r2SCAN+rVV10 predicts that Au1 K3 Se2 in R-3c has a calculated band gap of 2.53 eV. HSE06 gives Cl3 Cr1 in P6_3/mcm a calculated band gap of 4.00 eV. Experiment gives Cl3 Cr1 (phase not stated) a band gap of 3.0 eV (bulk). HSE06 predicts that Ca1 Mg4 P4 Zn1 in P3m1 has a calculated band gap of 1.65 eV. GW (G0W0 from r2SCAN) gives Cl2 In2 O5 Ra3 in I4/mmm (start: r²SCAN) a calculated band gap of 2.85 eV. r2SCAN+rVV10 predicts that Br6 Mg1 Ni1 Rb2 in P4/mmm has a calculated band gap of 1.46 eV. r2SCAN+rVV10 gives Cs2BeSiO4 in Cm a calculated band gap of 5.37 eV. r2SCAN+U predicts that Ca2NiWO6 in R3 has a calculated band gap of 3.43 eV. HSE06 predicts that Re1 S1 Se1 in P-1 has a calculated band gap of 1.75 eV. In the lab, Re1 S1 Se1 (alloy, P-1) shows an optical gap of 1.39 eV (exciton peak in optical absorption). HSE06 with spin-orbit coupling predicts that Ba2 O6 Po1 Ti1 in R3m has a calculated band gap of 3.03 eV. HSE06 gives Cd1 Hg1 Te2 in P2_12_12_1 a calculated band gap of 1.26 eV. r2SCAN gives TiNiB in Pnma a calculated band gap of 0.00 eV. DD-r2SCANH with spin-orbit coupling gives LiCuS in P4/nmm a calculated band gap of 2.73 eV. As measured, LiCuS (phase not stated) has an optical gap of 2.0 eV (assuming indirect transition, sputtered film, optical transmission and reflection). HSE06 predicts that Ba1 Cs1 Te3 Tl1 in Cmcm has a calculated band gap of 0.98 eV. GW (G0W0 from r2SCAN) predicts that Li1 O4 Rh1 Ti1 in Imma (start: r²SCAN) has a calculated band gap of 2.56 eV. r2SCAN predicts that Al3 Lu1 Se6 in P-31c has a calculated band gap of 3.39 eV. r2SCAN predicts that Ag1 N2 O4 Tl1 in C2/m has a calculated band gap of 1.30 eV.